First-principles data

Formula	Symmetry	Case	Theory	Remark	Result	experiment
cubic potassium hexachlorotellurate	-	-	AFQMC on cohesion (with the RPA's size correction)	-	cohesive energy from auxiliary-field quantum Monte Carlo 2.77 eV per atom; relative correlation contribution to the cohesive energy 45.3 %	-
(121) γ-dicalcium silicate surface	-	-	r²SCAN+rVV10	-	specific surface energy 1.33 J m-2	-
PbB2Se4	P21/c	-	the Wannier-Mott model (on r²SCAN's masses and permittivity)	by the Wannier-Mott model	calculated binding energy of the exciton associated with the optical gap 0.06 eV	-
Ti6SiN4	Cmcm	-	PBEsol+DMFT at 600 K	-	magnetic-ion character at the poorer band edge in DMFT, set to 0 if gapless or if a wide band determines the gap 0.00 %	-
MgFeGaO4	Imma, no. 74	double counting: following, bands: pbesol, kelvin: 600	PBEsol+DMFT at 600 K with no U on the anions, paramagnetic	-	calculated paramagnetic-phase band gap from dynamical mean-field theory 2.1 eV; maximum single-axis long-lived local moment of the paramagnetic phase from DMFT 4.64 μ_B; largest DMFT instantaneous on-site magnetic moment (z component) 4.67 μ_B	-
Mg2WO5	C2/c, no. 15	-	DFT (r2SCAN)	-	ρ 5.91 g/cc; cohesive energy per atom 5.87 eV per atom	Mg2WO5 (monoclinic): density = 5.6 g/cm³
Bi2In2Se5	P-3m1, no. 164	-	r²SCAN+rVV10	-	incompressibility 40 GPa	-
antiperovskite Y3TlC	Pm-3m, no. 221	-	DFT (r2SCAN)	-	G-modulus 71 GPa; modulus of elasticity 165 GPa	-
CoSnF6	R-3, no. 148	-	r²SCAN+U	-	G-modulus 26 GPa; modulus of elasticity 59 GPa	-
B2 CaCd	-	-	DFT (r2SCAN)	-	G-modulus 20 GPa; modulus of elasticity 50.4 GPa	-
Pb3SnTe4	R-3m, no. 166	-	hybrid DFT (HSE06)	-	calculated band gap Eg 0.89 eV	-
IrSbSe4	C2/m, no. 12	-	vdW-DF-cx	-	total magnetic moment per atom 0.00 μ_B/atom	-
ZrV3O9	Cc, no. 9	-	hybrid DFT (HSE06)	the magnetic order is undecided	total magnetic moment per atom 0.08 μ_B/atom	-
magnesiochromite (magnesium chromite)	-	along: 1 0 0	DFT (PBEsol)	-	ideal tensile strength 40.6 GPa; critical strain at the ideal tensile strength 28 %	-
Mn2SiS4 olivine	-	-	r²SCANh	-	Eg (r2SCANh) 2.38 eV; ΔEg (smallest vertical gap minus band gap, r²SCANh) 0.00 eV	-
NiAs-type iron monoantimonide	-	-	DFT (r2SCAN)	-	incompressibility 72 GPa	-
Hf2Ta2C3	C2/m, no. 12	-	DFT (r2SCAN)	-	G-modulus 157 GPa; modulus of elasticity 384 GPa	-
sulvanite-type copper tantalum telluride	-	-	DD-r²SCANH with spin-orbit coupling	-	Eg^dir − Eg (DD-r2SCANH) 0.63 eV	-
potassium tetraselenotungstate	Pnma, no. 62	-	r²SCAN+rVV10	-	incompressibility 19 GPa	-
chalcopyrite CuBSe2	-	-	DFT (PBEsol)	-	cell volume per atom 16.5 Å3/atom	-
LuSb3O9	Cc, no. 9	-	hybrid DFT (HSE06)	-	calculated band gap Eg 3.17 eV	-
rubidium trisulfide	Cmc21, no. 36	-	r²SCAN+rVV10	-	E_form -0.98 eV per atom	-
AuGaO2	R-3m, no. 166	-	the RPA on a second structure type (on r²SCAN's orbitals)	-	relative energy of the chalcopyrite polymorph in the random-phase approximation 329 meV atom⁻¹; absolute RPA energy difference relative to the chalcopyrite structure 329 meV atom⁻¹	-
Ti2NbAl5	P4/mbm, no. 127	-	DFT (r2SCAN)	-	ρ 4.21 g/cc; E_hull (compound itself excluded from the hull) 16 meV atom⁻¹; cohesive energy per atom 4.67 eV per atom; density of states at the Fermi level 0.43 per eV per atom	-
SrZn2N2	P-3m1	(20-21) surface	DFT (r2SCAN)	-	specific surface energy 0.84 J m-2	-
Co2Ga3	P-3m1, no. 164	-	DFT (r2SCAN)	-	G-modulus 76 GPa; modulus of elasticity 192 GPa	-
MnZnGa	P63/mmc, no. 194	-	DFT (r2SCAN)	-	largest atomic magnetic moment 3.73 μ_B; μ0M 0.00 T; spin polarization ratio at the Fermi energy (absolute value) 0.00 %; min(E_non-FM) − EFM -44 meV per magnetic atom	-
Fe8Al3	R-3m, no. 166	-	r²SCAN+DMFT at 600 K with a fixed double counting	-	magnetic-ion character at the poorer band edge in DMFT, set to 0 if gapless or if a wide band determines the gap 0.00 %	-
molybdenum sesquisulfide	P21/m, no. 11	-	DFT (r2SCAN)	-	cell volume per atom 16.7 Å3/atom	volume = 16.48 Å³/atom (diffraction)
Ag6Al	C2/m, no. 12	-	DFT (r2SCAN)	-	E_form -0.02 eV per atom	-
spinel cadmium manganite	-	-	DFT (r2SCAN)	-	largest atomic magnetic moment 3.25 μ_B; μ0M 0.00 T; min(E_non-FM) − EFM -61 meV per magnetic atom	-
ordered Hf0.5Ti0.5O2	P-421m, no. 113	-	DFT (r2SCAN)	-	total magnetic moment per atom 0.00 μ_B/atom	-